First-principles data

| crystal | symmetry | functional | volume [Å³/atom] | lab value |
|---|---|---|---|---|
| monoclinic Ti3Na2Cl8 | No. 12 | r2SCAN+U | 24.5 | Ti3Na2Cl8 (R-3m): volume = 24.20 Å³/atom (diffraction) |
| rhombohedral Ti2Se3 | No. 148 | r2SCAN | 20.5 | - |
| hexagonal BaNaP | No. 189 | r2SCAN+rVV10 | 28.1 | volume = 28.37 Å³/atom (diffraction) |
| orthorhombic Ir5NiHf2 | No. 55 | r2SCAN | 14.9 | - |
| tetragonal PuOF | No. 129 | r2SCAN | 15.1 | - |
| orthorhombic AuSrBaN | No. 63 | r2SCAN+rVV10 | 24.9 | - |
| tetragonal Fe2Sr2OSe2F2 | No. 139 | r2SCAN | 17.2 | - |
| rhombohedral CrIn3O6 | No. 148 | r2SCAN+U | 12.2 | - |
| tetragonal InCuSiS4 | No. 82 | r2SCAN | 21.8 | - |
| cubic ordered Mg0.25Zn0.75S | No. 215 | r2SCAN | 20.3 | - |
| orthorhombic AuYSe2 | No. 31 | r2SCAN+rVV10 | 24.9 | - |
| hexagonal ZrK2Si3O9 | No. 176 | r2SCAN | 14.2 | volume = 13.95 Å³/atom (diffraction) |
| orthorhombic FeNaCl4 | No. 19 | r2SCAN+U+rVV10 | 25.0 | volume = 26.45 Å³/atom (diffraction) |
| keatite (SiO2) | No. 96 | r2SCAN | 13.6 | volume = 13.22 Å³/atom (293 K, diffraction) |
| hexagonal Hf2Se | No. 194 | r2SCAN | 20.9 | - |
| tetragonal Al2Au2Th | No. 129 | r2SCAN | 20.1 | - |
| orthorhombic Al2SrS4 | No. 70 | r2SCAN | 23.5 | - |
| triclinic MgCaP2O7 | No. 2 | r2SCAN | 11.5 | - |
| Ba3Sc2TeO9 | P63mc | r2SCAN | 14.6 | - |
| tetragonal Yb2Ba3O5Te | No. 123 | r2SCAN | 20.5 | volume = 20.34 Å³/atom (180 K, diffraction) |
| triclinic SrCuO4 | No. 2 | r2SCAN | 13.2 | - |
| orthorhombic Sr(OH)2·H2O | No. 26 | r2SCAN+rVV10 | 9.2 | - |
| tetragonal TiFeSbO6 | No. 102 | r2SCAN+U | 10.9 | - |
| trigonal Re2CoO8 | No. 164 | r2SCAN+U+rVV10 | 15.4 | - |